Within DFT (PBEsol), trigonal Rh₃SbZn₂ (P-3m1) (uniaxial strain ε = +3% along [11-20]) is found to have a frequency of the lowest Γ-point optical mode (negative values denote imaginary frequencies) of 92.14 cm-1.
Within B1WC, monoclinic AlGaInSb₃ (Cm) is found to have a calculated energy gap of 0.9 eV.
Within r2SCAN meta-GGA, BaNi3O4 (Cmmm) is found to have a heat of formation of -1.4 eV/atom.
hexagonal AlAu₂Zn (P6₃/mmc) was studied in HSE06 hybrid DFT (remark: without LO-TO splitting), where its top zone-centre optical mode equals 285 cm-1.
Within CAM-B3LYP, monoclinic As₂Cs₂LiNa₃ (Pm) is found to have a Hill-averaged shear modulus GH of 6.49 GPa, a modulus of elasticity (Hill average) of 17.10 GPa, an isotropic Poisson ratio (VRH) of 0.319, a vL (polycrystal) of 2.779 km s⁻¹, a transverse wave speed cT in a polycrystalline solid of 1.434 km s⁻¹ and a Debye temperature (elastic) of 150.0 K.
Within r2SCANh, BaAg2Te2 (I4/mmm) is found to have a calculated energy gap of 1.6 eV.
Within PBEsol+DMFT, ZrIrCoAl (F-43m) (+2.4% biaxial strain in the (001) plane, other dimensions held) is found to have a largest long-lived d-shell local moment in the paramagnetic state of 0.834 μ_B, a largest instantaneous d-shell magnetic moment of 1.570 μ_B and a quasiparticle mass enhancement of 2.632.
Within MS1, Pt2AgIn (P4/mmm) is found to have an average DOS within approximately ±0.2 eV of the Fermi level of 0.232 states/eV per atom and a mean magnitude of the group velocity on the Fermi surface of 6.117 10⁵ m/s.
orthorhombic Fe₃Ge₂MnNi₂ (Fmmm) was studied in DFT (PBEsol), where its heat of formation equals -0.2 eV/atom.
Within DFT (PBEsol), rhombohedral Se₃V₂ (R-3c) (remark: not the ground state; doubtful) is found to have an average DOS within approximately ±0.2 eV of the Fermi level of 0.771 states/eV per atom, a Hill-averaged shear modulus GH of 37.59 GPa, a modulus of elasticity (Hill average) of 101.1 GPa, a C11 of 121.1 GPa, a C12 of 91.57 GPa and a C13 of 101.9 GPa.
Within DFT-LDA, NaZr2BiTe2 (R-3m) (at 3 GPa) is found to have an average DOS within approximately ±0.2 eV of the Fermi level of 0.419 states/eV per atom.
monoclinic HfMo₂O₈ (C2/c) (uniaxial strain ε = +3% along [100]) was studied in PET-OMat-S (machine-learned potential), where its frequency of the lowest Γ-point optical mode (negative values denote imaginary frequencies) equals 62.18 cm-1.
Within HSE06 hybrid DFT, cubic Bi₃CdN (Pm-3m) (remark: without LO-TO splitting) is found to have a top zone-centre optical mode of 80 cm-1.
Within DFT (PBEsol), hexagonal CuLaSb (P6₃mc) (fixed LaPtSb cell) is found to have an average DOS within approximately ±0.2 eV of the Fermi level of 0.863 states/eV per atom, an intraband plasma frequency ωp (isotropic average) of 3.119 eV, a ħω_p,ab of 3.067 eV, a c-axis Drude plasma frequency of 3.221 eV, a directionally averaged resistivity–mean free path product of 15.99 10⁻¹⁶ Ω m² and a ρλ figure of merit for basal-plane transport of 17.98 10⁻¹⁶ Ω m².
Within optPBE-vdW, triclinic ordered InI₀.₅Br₀.₅ (P-1) (remark: doubtful: this method may have relaxed the cell to another structure than the given one) is found to have an atomic volume of 43 Å³/atom.
Within BEEF-vdW, orthorhombic AlAsInSb (Pmm2) (uniaxial strain ε = -1.2% along [010]) is found to have a strain-induced change in total energy of 0.970 meV/atom and a uniaxial tensile stress (negative in compression) of -0.844 GPa.
tetragonal Cl₄Hf (I-42m) was studied in PBEsol0, where its calculated minimum direct energy gap equals 7.233 eV.
Within r2SCAN meta-GGA, hexagonal Cu₅W (P-62m) (fixed WRu₅ cell) is found to have a phonon resistivity ρph perpendicular to c at T = 300 K of 44.10 uOhm cm, a c-axis resistivity due to electron-phonon scattering at 300 K of 49.52 uOhm cm, an electron-phonon interaction constant lambda of 0.254 and an electron mean free path (EMFP) at 300 K of 6.125 nm.
Within PET-MAD-S 1.6 (machine-learned potential), orthorhombic GaIn₄P₄Sb (Imm2) (pressure: 6 GPa) is found to have an atomic volume of 24 Å³/atom.
Within optB88-vdW, trigonal CsF₆LiPb (P312) is found to have an atomic volume of 19 Å³/atom.
ScCuO2 (C2/m) was studied in MACE-MPA-0 (machine-learned potential), where its atomic volume equals 13 Å³/atom. Experiment gives ScCuO2 (P63/mmc) a volume of 12.78 Å³/atom (200 K, diffraction).
Within N12, trigonal Cd₃HgS₂Te₂ (P3m1) (uniaxial strain ε = +1% along [0001]) is found to have a strain-induced change in total energy of 0.441 meV/atom and a uniaxial tensile stress (negative in compression) of 0.603 GPa.
triclinic Br₂ClI₃Li₆ (P1) was studied in HSE06 hybrid DFT (remark: doubtful: it includes the strain energy of another functional's geometry), where its alloy formation enthalpy from the Imm2 parent compounds Li₃BrI₂ and Li₃BrCl₂ equals 6.897 meV/atom.
rhombohedral Ga₇N₃Sb₄ (R3) was studied in HSE06 hybrid DFT, where its calculated energy gap equals 0.5 eV.